Computed values

| compound | space group | case | functional | result | lab value |
|---|---|---|---|---|---|
| VO2(B) | C2/m | - | hybrid DFT (HSE06) | theoretical energy gap 1.2 eV | band gap = 0.6 eV (give or take 0.1, in a phase that strain holds, at an unstated temperature, by infrared spectroscopy and ellipsometry, on a twinned crystal) |
| Zr5Te(100) surface | C2/m | - | DFT (r2SCAN) | surface energy 1.3 J m⁻² | - |
| chalcopyrite InAgTe2 | - | - | the study of doping limits (r2SCAN, against HSE06's band edges) | E_CBM − E_pin for n-type doping -0.01 eV; p-type pinning energy relative to the VBM -0.14 eV | - |
| CaSnF6 | R-3 | - | a search for hops corrected in HSE06 (with a learned potential, which alone relaxed some or all structures) | F vacancy migration barrier for 3D diffusion (HSE06) 0.708 eV | - |
| Ca7NiSc16Se32 | C2/m | - | DFT (r2SCAN) | V/N 25 A^3/atom | - |
| AgTlS | Pnma | - | hybrid DFT (HSE06) | theoretical energy gap 1.1 eV | - |
| Sr3Al2O6 | I-4 | - | hybrid DFT (HSE06) | theoretical minimum direct energy gap 5.30 eV; mass per unit volume 3.86 g/cm3; decomposition energy ΔEd (compound minus competing phases) -6 meV atom⁻¹ | Sr3Al2O6 (Pa-3): band gap = 6.3 eV |
| Ga3Ca2 | Fdd2 | interstitial F (F_i) | DFT (r2SCAN) | F–host binding energy for a single guest atom 4.45 eV; lattice volume expansion due to a single fluorine interstitial 11.2 Å^3; M_tot(host cell + one F atom) − M_tot(host cell) 0.00 μB | - |
| Ca3N2 | R-3c | - | hybrid DFT (HSE06) | theoretical energy gap 1.7 eV | Ca3N2 (α, anti-bixbyite, Ia-3): band gap = 1.55 eV |
| ordered In0.125Ga0.875N | F-43m | - | hybrid DFT (HSE06) | theoretical energy gap 2.5 eV | - |
| Zn2Pd3Er(11-20) surface | P-3m1 | - | DFT (r2SCAN) | surface energy 1.2 J m⁻² | - |
| Ir3Si | I4/mcm | face: (1 0 1), rich: Si | DFT (r2SCAN) | surface energy of the most stable (101) termination in the Si-rich limit 2.46 J m⁻²; Φ of the (101) surface (lowest-energy termination, Si-rich limit) 5.09 eV | - |
| Pd20Te7(01-12) surface | R-3 | slab: large | learned potential, on a structure that it relaxed and DFT didn't | machine-learning force field (MLFF) adsorption energy ΔE_ads of S at a geometry relaxed only with the MLFF -1.57 eV | - |
| Zr7Sr2O16 | R-3 | - | DFT (r2SCAN) | mass per unit volume 5.57 g/cm3; decomposition energy ΔEd (compound minus competing phases) -5 meV atom⁻¹; cohesive energy Ec 7.24 eV atom⁻¹ | - |
| Zn2SiO4 phase IV | - | - | DFT (r2SCAN) | theoretical minimum direct energy gap 3.37 eV | Zn2SiO4 (willemite, R-3): band gap = 5.4 eV |
| V2TiO4 | P-1 | element: O | r2SCAN+U | formation energy of a surface O vacancy 5.64 eV | - |